Simulation summary

| crystal | space group | system | theory | remark | volume [Å³/atom] | lab value |
|---|---|---|---|---|---|---|
| La$_{4}$Y$_{3}$AlO$_{12}$ | P-1, #2 | (100) biaxial strain, ε = -2.4% | PBEsol | - | 14 | - |
| cubic perovskite AgNiF$_{3}$ | - | - | PET-OMat-S (machine-learned potential) | - | 13 | - |
| ScBi$_{2}$SeS$_{3}$Cl | Cm, #8 | - | PET-OMat-S+D3(BJ) (machine-learned potential) | doubtful: it relaxed to a cell whose proportions differ from the given one's by over 8% | 23 | - |
| HfAuSi$_{2}$ | P4/nmm, #129 | - | HSE06 | - | 17 | - |
| wurtzite InSb | P63mc | +2.4% uniaxial strain along [0001] | PET-MAD-S 1.6 (machine-learned potential) | - | 35 | unstrained InSb (F-43m): volume 34.12 Å³/atom (diffraction) |
| YSc$_{2}$InC | P4/mmm, #123 | - | r2SCAN | - | 21 | - |
| Ag$_{9}$Au | Pmmm, #47 | - | r²SCAN+SOC | - | 17 | - |
| MoRh | P4/mmm, #123 | - | PBEsol | - | 14 | - |
| Zn$_{2}$InSn$_{2}$ | I4/mmm, #139 | - | r2SCAN | - | 24 | - |
| SrScAgTe$_{3}$ | P2$_{1}$/m, #11 | - | PBEsol | - | 28 | - |
| P2-NaCoO$_{2}$ | - | - | AM05 | - | 9 | - |
| BaZnPbGa$_{2}$ | Imm2, #44 | - | rMS-RPBEl | - | 26 | - |
| AuCuBr$_{6}$ | R-3, #148 | - | SevenNet-l3i5 (machine-learned potential) | - | 28 | - |
| Mo$_{2}$As$_{3}$ | C2/m, #12 | under uniaxial strain of +2% in the [001] direction | CHGNet 0.3.0 (machine-learned potential) | - | 18 | - |
| C$_{10}$H$_{18}$ | P2$_{1}$/c, #14 | - | rVV10 | - | 7 | volume 8.67 Å³/atom (150 K, diffraction) |
| Cu$_{2}$CoSnS$_{4}$ | Fmm2, #42 | under uniaxial strain of -2% in the [010] direction | PBEsol | - | 18 | unstrained Cu2CoSnS4 (I-42m): volume 19.63 Å³/atom (diffraction) |